Calculated properties

Within GGA-PBE, Na2FeS2 in Ibam is found to have a calculated smallest direct gap of 0.63 eV. Ca2ZnWO6 in P21/c was studied in HSE, where its calculated smallest direct gap equals 4.70 eV. Within r2SCAN+rVV10, potassium metathioborate in R-3c is found to have a calculated smallest direct gap of 3.00 eV. Within HSE, monoclinic yttrium nickelate is found to have a calculated smallest direct gap of 2.06 eV and a density of 6.18 g/cc. Within HSE, TlLa2Cl7 in C2/m is found to have a calculated smallest direct gap of 4.68 eV and a density of 4.50 g/cc. CsAgPtTe2 in P2/m was studied in r²SCAN, where its calculated smallest direct gap equals 0.71 eV. Within HSE, strontium tungstate in I-42m is found to have a calculated smallest direct gap of 6.16 eV. NaLaS2 in P-3m1 was studied in r²SCAN, where its calculated smallest direct gap equals 3.10 eV. LiCrTe2 in P-3m1 was studied in r2SCAN+rVV10, where its calculated smallest direct gap equals 0.91 eV. Within HSE, NaCuSiS3 in P21 is found to have a calculated smallest direct gap of 3.43 eV. titania in C2/m (treated as non-magnetic) was studied in r2SCAN+U+rVV10, where its calculated smallest direct gap equals 2.85 eV. Experiment gives TiO2 (anatase, I41/amd) a smallest direct gap of 3.5 eV. Na3CrO4 in I-42m was studied in r²SCAN, where its calculated smallest direct gap equals 0.51 eV. Within GGA-PBE, K2SrSn4 in R3m is found to have a calculated smallest direct gap of 0.32 eV. Within HSE, Na2NiP2 in Cmcm is found to have a calculated smallest direct gap of 1.28 eV. Within HSE, lithium gallium oxide in P3121 is found to have a calculated smallest direct gap of 4.93 eV. When LiGaO2 (Pna21) is measured, the band gap is 5.6 eV (powder, optical band gap). As8S14 in P-1 was studied in r2SCAN+D4, where its calculated smallest direct gap equals 1.18 eV.